{"compound": "Mg6Pd5HfBr36", "space_group": "P321", "method": "r2SCAN", "average volume per atom [Å^3/atom]": 29}
{"compound": "IrPd12Pt12Cu7", "space_group": "P4/mmm", "method": "r2SCAN", "average volume per atom [Å^3/atom]": 14}
{"compound": "Cu3VO4 (copper(I) vanadate)", "space_group": "C2/c", "method": "HSE06", "average volume per atom [Å^3/atom]": 12}
{"compound": "Cs4Sn4Ge5", "space_group": "I4mm", "method": "r2SCAN+rVV10", "average volume per atom [Å^3/atom]": 40}
{"compound": "NbGa2", "space_group": "Pnma", "method": "r2SCAN", "average volume per atom [Å^3/atom]": 16}
{"compound": "Zn4In8Se15S", "space_group": "P3m1", "method": "r2SCAN", "average volume per atom [Å^3/atom]": 26}
{"compound": "GaAs (gallium arsenide)", "space_group": "P4_2/mnm", "method": "HSE06", "average volume per atom [Å^3/atom]": 24, "experimental value": "GaAs (F-43m): volume 22.59 Å³/atom (diffraction)"}
{"compound": "LiAgIn2Se4", "space_group": "P2/m", "method": "r2SCAN+rVV10", "average volume per atom [Å^3/atom]": 22}
{"compound": "MnB3", "space_group": "C2/m", "method": "r2SCAN", "average volume per atom [Å^3/atom]": 8}
{"compound": "KZr4Ge4Sb2Te2", "space_group": "I4/mmm", "method": "r2SCAN+rVV10", "average volume per atom [Å^3/atom]": 23}
{"compound": "Ni2Mo3O12", "space_group": "Pbcn", "method": "r2SCAN+U", "average volume per atom [Å^3/atom]": 15}
{"compound": "Sn3GeSe4", "space_group": "Pm", "method": "r2SCAN+rVV10", "average volume per atom [Å^3/atom]": 26}
{"compound": "Ta5WCrC5", "space_group": "I4mm", "method": "r2SCAN", "average volume per atom [Å^3/atom]": 12}
{"compound": "BaSr2SiO5", "space_group": "I4/mcm", "method": "r2SCAN", "average volume per atom [Å^3/atom]": 15}
{"compound": "ZnAl2S4", "space_group": "Fd-3m", "method": "r2SCAN", "average volume per atom [Å^3/atom]": 18, "experimental value": "volume 17.88 Å³/atom (diffraction)"}
{"compound": "Na2Zn3O4", "space_group": "C2/c", "method": "r2SCAN", "average volume per atom [Å^3/atom]": 12}
{"compound": "CsAl2Ti2F15", "space_group": "C2", "method": "r2SCAN", "average volume per atom [Å^3/atom]": 14}
{"compound": "Zr9N10", "space_group": "P63/mmc", "method": "r2SCAN", "average volume per atom [Å^3/atom]": 12}
{"compound": "Mg3V2O8 (magnesium orthovanadate)", "space_group": "Cmce", "method": "r2SCAN+U", "average volume per atom [Å^3/atom]": 11}
{"compound": "Ba3SnSi2O8", "space_group": "P-3m1", "method": "r2SCAN", "average volume per atom [Å^3/atom]": 16}
{"compound": "CuIn5S8", "space_group": "F-43m", "method": "r2SCAN+rVV10", "average volume per atom [Å^3/atom]": 22}
{"compound": "Th3Te", "space_group": "P4/nmm", "method": "r2SCAN", "average volume per atom [Å^3/atom]": 32}
{"compound": "Sr2Cu3NbO6", "space_group": "P6_3/mcm", "method": "r2SCAN", "average volume per atom [Å^3/atom]": 16}
{"compound": "LiBC", "space_group": "P63/mmc", "method": "r2SCAN+rVV10", "average volume per atom [Å^3/atom]": 8}